Calculations on CdZn₅S₆ (R3m, no. 160) (+2% uniaxial strain along [0001]) with MACE-MPA-0 (machine-learned potential) yield a volume of 21.4 Å³/atom. With DFT-PBE, we obtain for MoTaW₂N₄ (P2/m, no. 10) (at 2.5 GPa) a volume of 10.3 Å³/atom. With DFT-PBEsol, we obtain for ilmenite-type ZnSnO₃ a volume of 11.4 Å³/atom. Calculations on In₄Ga₃P₂As₅ (R3m, no. 160) (+2.4% biaxial strain in the (0001) plane) with DFT-PBE yield a volume of 27.2 Å³/atom. Calculations on WGeTi (C2/m, no. 12) with DFT (r2SCAN) yield a volume of 16.2 Å³/atom. With DFT (LDA), we obtain for SnGe (F4̄3m, no. 216) (at 1 GPa) a volume of 26.8 Å³/atom. Calculations on Sn₄SSe₃ (Pm, no. 6) with DFT (LDA) yield a volume of 24.6 Å³/atom. With DFT (LDA), we obtain for HfZrTiSe₆ (R3, no. 146) a volume of 22.4 Å³/atom. With SevenNet-0 (machine-learned potential), we obtain for SnGe₃Si₂N₈ (Pm, no. 6) (+0.8% uniaxial strain along [010]) a volume of 12.7 Å³/atom. With rigid-ion Morse (force field), we obtain for rutile TiO₂ (P4₂/mnm, no. 136) (+0.75% biaxial strain in the (100) plane) a volume of 10.6 Å³/atom. As measured, unstrained TiO2 (P42/mnm) has a volume of 10.41 Å³/atom (diffraction). Calculations on Cs4SnPI3 (P-6m2) with SevenNet-l3i5+D3(BJ) (machine-learned potential) yield a volume of 54.3 Å³/atom. Calculations on EuFe₆Sn₆ (Cmcm, no. 63) with PBE+U yield a volume of 17.9 Å³/atom. Calculations on SiO2 (P6222) with PET-MAD-S 1.6 (machine-learned potential) yield a volume of 13.7 Å³/atom. When it is measured, the volume is 13.23 Å³/atom (diffraction). With GFN1-xTB (tight binding), we obtain for GeSi₄ (R3m, no. 160) (+1.5% biaxial strain in the (0001) plane) a volume of 22.9 Å³/atom. Calculations on TiHf₂C₂N (I4mm, no. 107) (-3% uniaxial strain along [110]) with DFT-PBEsol yield a volume of 11.0 Å³/atom. Calculations on SnMoS₃Se (P3m1, no. 156) with rVV10 yield a volume of 22.0 Å³/atom. With SCAN, we obtain for SnGeTe₂ (P4/mmm, no. 123) (+3% biaxial strain in the (001) plane) a volume of 30.7 Å³/atom. With PET-OMat-S (machine-learned potential), we obtain for Ti₇NiSi₈ (Cm, no. 8) (at 8 GPa) a volume of 14.0 Å³/atom. With PET-OMat-S (machine-learned potential), we obtain for V₅B₂Si T2 phase (+2% biaxial strain in the (001) plane) a volume of 11.6 Å³/atom. Experimentally, unstrained V5B2Si (I4/mcm) has a volume of 11.38 Å³/atom (diffraction). Calculations on Ge₃Si (R3̄m, no. 166) (+1% biaxial strain in the (0001) plane) with GFN1-xTB (tight binding) yield a volume of 24.0 Å³/atom. With DFT-PBEsol, we obtain for BAlN2 (C2) a volume of 8.9 Å³/atom. Calculations on rock-salt SrS (Fm-3m) with DFT-PBEsol yield a volume of 26.7 Å³/atom. Experimentally, it has a volume of 27.27 Å³/atom (diffraction). With LAK, we obtain for ZrO2 (P42/nmc) (-1.6% biaxial strain in the (001) plane) a volume of 11.4 Å³/atom. When unstrained ZrO2 (P42/nmc) is measured, the volume is 11.16 Å³/atom (diffraction). Calculations on wurtzite LiI with DFT-PBE yield a volume of 33.4 Å³/atom. When LiI (Fm-3m) is measured, the volume is 27.00 Å³/atom (diffraction). With DFT-PBE, we obtain for Co₃PdTe₄ (P2/m, no. 10) (remark: doubtful) a volume of 18.8 Å³/atom. With DFT-PBEsol, we obtain for SnTiO₂Se (Pmm2, no. 25) (at 20 GPa) a volume of 13.7 Å³/atom. With PET-MAD-S 1.6 (machine-learned potential), we obtain for SnGe₃Te₄ (C2/m, no. 12) (+1.6% uniaxial strain along [001]) a volume of 28.3 Å³/atom. With DFT-PBEsol, we obtain for AgIn₂Sn₂ (I4/mmm, no. 139) (-1% uniaxial strain along [110]) a volume of 23.9 Å³/atom. Calculations on Ba2BiNbO6 (P4/mmm) with DFT-PBEsol yield a volume of 15.6 Å³/atom. Calculations on Eu3AlSb3 (Cmce) with PBE+U yield a volume of 33.9 Å³/atom. With PET-MAD-S 1.6 (machine-learned potential), we obtain for WMoN₂ (P3m1, no. 156) (+1.2% biaxial strain in the (0001) plane) a volume of 12.0 Å³/atom. Calculations on tetragonal Mo₅Si₃ (I4/mcm, no. 140) with DFT-PBEsol yield a volume of 14.1 Å³/atom. Experiment gives Mo5Si3 (I4/mcm) a volume of 14.17 Å³/atom (diffraction).